DFT results

We ran MACE-MPA-0 (machine-learned potential) on triclinic GaRbGeBr5Cl (space group P1, triclinic) (remark: doubtful: the cell and its end members may not have kept one structure) and found that its energy of mixing from RbGaGeBr6 and RbGaGeCl6 in the P312 structure is -2.102 meV/atom. We ran r2SCAN on tetragonal Pt2YbSi2 (space group I4/mmm, tetragonal) (remark: doubtful) and found that its lowest optical phonon at the zone centre (negative if imaginary) is 62.66 cm⁻¹. We ran PBEsol on Y2ScInN4 (space group P4/mmm) (+3% biaxial strain in the (001) plane) and found that its energy relative to the unstrained cell is 24.56 meV/atom and its mean in-plane stress, positive in tension is 9.241 GPa. We ran PBEsol on tetragonal LiAuZr (space group I4mm, tetragonal) (on the lattice of ZrAuCu) and found that its mean Fermi velocity is 2.003 10⁵ m/s, its Drude plasma energy (mean over directions) is 1.576 eV, its Drude plasma energy (in the basal plane) is 1.686 eV, its Drude plasma energy (along c) is 1.328 eV, its resistivity times mean free path, ρλ (mean over directions) is 51.42 10⁻¹⁶ Ω m² and its resistivity times mean free path, ρλ (in the basal plane) is 46.28 10⁻¹⁶ Ω m². We ran TM on B19 PtV (space group Pmma, orthorhombic) (remark: doubtful: the average over energy may be far from the value at the Fermi level itself, and can even change the other way) and found that its density of states within about 0.2 eV of the Fermi level is 0.980 states/eV per atom. When YCuOSe (space group P4/nmm) (at 5 GPa) is calculated with DD-PBE0, the calculated band gap is 2.56 eV. As measured, YCuOSe (tetragonal layered LaCuOS-type, P4/nmm) at ambient pressure has a band gap of 2.58 eV (powder, diffuse reflectance). We ran r2SCAN on MgCdS2 (space group R3m) (+1% uniaxial strain along [0001]) and found that its lattice constant a is 4.068 Å, its lattice constant c is 20.16 Å, its density is 3.462 g/cm³, its mean distance to the nearest neighbour is 2.476 Å, its shortest distance from Mg to its first shell of neighbours is 2.450 Å and its longest distance from Mg to its first shell of neighbours is 2.470 Å. We ran r2SCAN+rVV10 on PbTa2O6 (space group P4/mmm) and found that its energy of formation is -2.77 eV/atom. We ran HSE12 on monoclinic Pt10RhIr (space group C2/m, monoclinic) (+4.5% biaxial strain in the (001) plane, other dimensions held) and found that its calculated band gap is 0.00 eV. When tetragonal Zr2Fe is calculated with PBEsol, the density is 7.346 g/cm³, the mean distance to the nearest neighbour is 2.673 Å, the lattice constant a is 6.178 Å, the lattice constant c is 5.645 Å and the mean distance from the Zr site to its 15 nearest neighbours is 3.145 Å. Experimentally, it has a = 6.369, c = 5.591 Å (powder X-ray diffraction). When tetragonal Hf3Se2 (space group I4/mmm, tetragonal) is calculated with LAK, the calculated band gap is 0.00 eV. We ran optPBE-vdW on monoclinic Ti2NbZrSi4 (space group Pm, monoclinic) and found that its energy of formation is -0.67 eV/atom. We ran r2SCAN on rhombohedral AgNO3 (space group R-3c, rhombohedral) and found that its energy of formation is -0.29 eV/atom. Experiment gives AgNO3 (Pbca) a formation enthalpy of -124.4 kJ/mol (298 K). When monoclinic Ni6VTiSc4 (space group C2/m, monoclinic) is calculated with PBEsol, the lowest optical phonon at the zone centre (negative if imaginary) is 31.46 cm⁻¹. When trigonal Ga2Cu2YLa (space group P-3m1, trigonal) (on the lattice of LaYCu2Si2) is calculated with r2SCAN, the density of states within about 0.2 eV of the Fermi level is 0.807 states/eV per atom, the Drude plasma energy (mean over directions) is 4.573 eV, the Drude plasma energy (in the basal plane) is 4.807 eV, the Drude plasma energy (along c) is 4.066 eV, the resistivity times mean free path, ρλ (mean over directions) is 11.42 10⁻¹⁶ Ω m² and the resistivity times mean free path, ρλ (in the basal plane) is 10.77 10⁻¹⁶ Ω m². We ran SevenNet-0 (machine-learned potential) on rhombohedral TlCdP3O6 (space group R3, rhombohedral) and found that its energy of formation is -1.54 eV/atom. When rhombohedral ordered Hg0.4Zn0.6S0.2Se0.8 (space group R3m, rhombohedral) (+2.4% biaxial strain in the (11-20) plane) is calculated with HSE06, the volume is 25.6 Å³/atom. When rhombohedral ordered Mg0.25Cd0.25Zn0.5S (space group R3m, rhombohedral) (-3.6% uniaxial strain along [11-20]) is calculated with PBEsol, the lowest optical phonon at the zone centre (negative if imaginary) is 39.21 cm⁻¹, the mean electronic relative permittivity is 5.665 and the long-wavelength refractive index (mean over directions) is 2.380. When orthorhombic ordered Ga1.5Al0.5NAs (space group Pmm2, orthorhombic) is calculated with HSE06 (remark: doubtful: it includes the strain energy of another functional's geometry), the energy of formation is -0.27 eV/atom. We ran r2SCAN on tetragonal InBaLiSb2 (space group I-4m2, tetragonal) and found that its energy of formation is -0.84 eV/atom. When Sn2PdTeS4Se (space group P1) is calculated with rVV10, the energy of formation is -0.36 eV/atom. We ran PBEsol on monoclinic ordered LiGaSe1.5Te0.5 (space group C2, monoclinic) (-1% biaxial strain in the (010) plane) and found that its volume is 24.2 Å³/atom. We ran PBEsol on CsH2N (space group Cm) (-1% biaxial strain in the (100) plane) and found that its calculated band gap is 1.86 eV. We ran PET-OMAD-S (machine-learned potential) on tetragonal RhZr2Mg (space group P4mm, tetragonal) (+0.5% uniaxial strain along [110]) and found that its lowest optical phonon at the zone centre (negative if imaginary) is 120.7 cm⁻¹. When tetragonal Al3BN2P2 (space group P-4m2, tetragonal) is calculated with PBEsol, the energy of formation is -0.77 eV/atom. When tetragonal AuPt5 (space group P4/mmm, tetragonal) (-1.2% biaxial strain in the (001) plane) is calculated with HSE12 (remark: doubtful), the energy relative to the unstrained cell is 2.465 meV/atom. We ran PBEsol on BeCd2Se3 (space group P3m1) (remark: doubtful) and found that its mean electronic relative permittivity is 7.349 and its long-wavelength refractive index (mean over directions) is 2.711. We ran MACE-MPA-0 (machine-learned potential) on Si4C3Ge (space group P-43m) (-1.5% biaxial strain in the (001) plane) and found that its volume is 12.6 Å³/atom. When monoclinic Y3As2Se (space group C2/m, monoclinic) is calculated with PET-OMat-S (machine-learned potential), the highest zone-centre vibration of the computed cell is 203.4 cm⁻¹. We ran rev-vdW-DF2 on monoclinic GaFe2Zr2 (space group C2/m, monoclinic) and found that its density of states within about 0.4 eV of the Fermi level is 0.917 states/eV per atom. When monoclinic ZnTeO4 (space group P2/c, monoclinic) (at 4 GPa) is calculated with HSE06 (remark: without LO-TO splitting), the top optical phonon is 835 cm-1. We ran PBEsol on MoCu2 (space group P6/mmm) and found that its phonon-limited resistivity at 300 K is 23.5 μΩ cm.